formula, space group, system, theory, result, experiment
In8AlGaP6Sb4, C2, -, HSE, unit-cell parameter a 6.071 angstrom; unit-cell parameter b 30.40 angstrom; c 6.071 angstrom; theoretical density 5.005 g cm⁻³; average nearest-neighbor distance 2.600 angstrom; angle β between the conventional lattice vectors a and c 90.30 deg, -
ordered Zr0.5Ti0.5WC2, C2/m, +0.8% equibiaxial strain in (001), r²SCAN, unit-cell parameter a 10.51 angstrom; unit-cell parameter b 3.136 angstrom; c 5.440 angstrom; theoretical density 10.43 g cm⁻³; average nearest-neighbor distance 2.162 angstrom; shortest Ti nearest-neighbour distance 2.205 angstrom, -
Sc4As2SbSe, P2/m, -, r²SCAN, unit-cell parameter a 6.838 angstrom; unit-cell parameter b 3.937 angstrom; c 6.859 angstrom; theoretical density 5.052 g cm⁻³; average nearest-neighbor distance 2.754 angstrom; angle β between the conventional lattice vectors a and c 109.2 deg, -
V2PdSi2, P4/mbm, -2.25% equibiaxial strain in (001), r²SCAN, unit-cell parameter a 6.116 angstrom; c 3.504 angstrom; theoretical density 6.701 g cm⁻³; average nearest-neighbor distance 2.378 angstrom; shortest Pd nearest-neighbour distance 2.391 angstrom; d_max from Pd to its first coordination shell 2.391 angstrom, -
LaAu4Ga3, P4/mmm, -, r²SCAN, unit-cell parameter a 4.497 angstrom; c 7.961 angstrom; theoretical density 11.71 g cm⁻³; average nearest-neighbor distance 2.675 angstrom, -
AgZnVO4, I-4, -, HSE, unit-cell parameter a 5.177 angstrom; c 8.205 angstrom; theoretical density 4.352 g cm⁻³; average nearest-neighbor distance 1.839 angstrom, -
Ga5AlSb3As3, P3m1, -, GGA-PBEsol, unit-cell parameter a 4.178 angstrom; c 20.46 angstrom; theoretical density 5.183 g cm⁻³; average nearest-neighbor distance 2.522 angstrom, -
GdMnRuGe2, I-4m2, -, GGA-PBEsol, unit-cell parameter a 4.007 angstrom; c 10.58 angstrom; theoretical density 8.963 g cm⁻³; average nearest-neighbor distance 2.566 angstrom, -
LiSn2Cl5, P1, +3% equibiaxial strain in (001), GGA-PBEsol, unit-cell parameter a 5.707 angstrom; unit-cell parameter b 6.699 angstrom; c 6.750 angstrom; theoretical density 3.137 g cm⁻³; average nearest-neighbor distance 2.550 angstrom; shortest Cl nearest-neighbour distance 2.415 angstrom, -
CoGe2, Cmce, +4.5% equibiaxial strain in (100), r²SCAN, unit-cell parameter a 10.45 angstrom; unit-cell parameter b 5.851 angstrom; c 5.854 angstrom; theoretical density 7.581 g cm⁻³; average nearest-neighbor distance 2.495 angstrom; shortest Co nearest-neighbour distance 2.472 angstrom, unstrained CoGe2 (face-centered orthorhombic): density 7.5 g/cm³
wurtzite ZnS, -, -, GGA-PBEsol, unit-cell parameter a 3.783 angstrom; c 6.209 angstrom; theoretical density 4.206 g cm⁻³; average nearest-neighbor distance 2.320 angstrom, "a = 3.822, c = 6.26 Å (wurtzite, 300 K), density 4.09 g/cm³ (wurtzite 2H, X-ray density)"
Sr4Hf3O10, I4/mmm, under 5 GPa pressure, r²SCAN, unit-cell parameter a 4.060 angstrom; c 28.79 angstrom; theoretical density 7.319 g cm⁻³; average nearest-neighbor distance 2.171 angstrom; shortest Hf nearest-neighbour distance 2.030 angstrom; d_max from Hf to its first coordination shell 2.059 angstrom, -
CdHgOTe, P-4, -, r²SCAN, unit-cell parameter a 5.841 angstrom; c 11.53 angstrom; theoretical density 7.710 g cm⁻³; average nearest-neighbor distance 2.392 angstrom; shortest Cd nearest-neighbour distance 2.204 angstrom; d_max from Cd to its first coordination shell 2.230 angstrom, -
UFe2Si2, I4/mmm, -, GGA-PBEsol, unit-cell parameter a 3.904 angstrom; c 9.152 angstrom; theoretical density 9.666 g cm⁻³; average nearest-neighbor distance 2.393 angstrom; shortest U nearest-neighbour distance 3.006 angstrom; d_max from U to its first coordination shell 3.386 angstrom, a = 3.945 Å
Hf2Zr2NbS10, P3m1, +1% equibiaxial strain in (0001), r²SCAN+D3(BJ), unit-cell parameter a 3.629 angstrom; c 29.11 angstrom; theoretical density 4.767 g cm⁻³; average nearest-neighbor distance 2.541 angstrom; shortest Zr nearest-neighbour distance 2.554 angstrom; d_max from Zr to its first coordination shell 2.554 angstrom, -
PdNiGe2, P2_1/m, under 6 GPa pressure, r²SCAN, unit-cell parameter a 5.488 angstrom; unit-cell parameter b 3.469 angstrom; c 5.966 angstrom; theoretical density 9.077 g cm⁻³; average nearest-neighbor distance 2.370 angstrom; shortest Pd nearest-neighbour distance 2.476 angstrom, -